InAl (Fd-3m) by RPBE+SOC (remark: doubtful) -> mean Fermi speed 12.35 10⁵ m/s
Cu3Au-type TiPt3 by DFT (r2SCAN) -> mean Fermi speed 2.952 10⁵ m/s, Drude plasma energy ħω_p averaged over directions 2.539 eV, (ρλ)_avg over directions 35.79 10⁻¹⁶ Ω m²
Ag (Fm-3m), at 6 GPa by DFT-PBEsol -> mean Fermi speed 14.33 10⁵ m/s, G_Hill 43.91 GPa, modulus of elasticity (Hill average) 120.3 GPa, elastic constant C11 184.4 GPa, elastic constant C12 138.9 GPa, elastic constant C44 68.08 GPa; vs experiment: Ag (Fm-3m) at ambient pressure: shear modulus = 29 GPa (polycrystal, cast block, average over directions, torsion), Young's modulus = 79 GPa (polycrystal, 291 K, worked, static or longitudinal vibrations), C11 = 124 GPa (single crystal, 300 K); Ag (fcc, Fm-3m) at ambient pressure: C12 = 93.67 GPa (single crystal, 300 K), C44 = 46.1 GPa (298 K)
hcp lanthanum (P6_3/mmc), at 8 GPa by r²SCAN+SOC -> mean Fermi speed 4.458 10⁵ m/s
WNb (Pm-3m) by DFT-PBEsol (remark: doubtful) -> mean Fermi speed 8.311 10⁵ m/s
L12 TiPd3 (Pm-3m) by PW91 -> mean Fermi speed 2.427 10⁵ m/s
TiZrN2 (P-6m2), on the lattice of HfZrN2 by DFT-PBEsol (remark: doubtful) -> mean Fermi speed 3.842 10⁵ m/s
RhCuAl2 (P3m1) by DFT (r2SCAN) -> mean Fermi speed 5.916 10⁵ m/s, G_Hill 55.18 GPa, modulus of elasticity (Hill average) 146.2 GPa, elastic constant C11 212.1 GPa, elastic constant C12 95.02 GPa, elastic constant C13 92.70 GPa
TiAl3-type TaGa3, on the lattice of TaAl3 by DFT-PBEsol (remark: doubtful) -> mean Fermi speed 3.615 10⁵ m/s, Drude plasma energy ħω_p averaged over directions 2.761 eV, basal-plane Drude plasma energy ħω_p 2.894 eV, product of resistivity and electron mean free path in the ab plane 30.98 10⁻¹⁶ Ω m²
NaPd (Fd-3m) by AM05+SOC -> mean Fermi speed 4.340 10⁵ m/s
hcp Mg (P63/mmc) by AM05 (remark: doubtful) -> mean Fermi speed 9.126 10⁵ m/s
WSi (Pm-3m) by DFT-PBEsol (remark: doubtful) -> mean Fermi speed 4.617 10⁵ m/s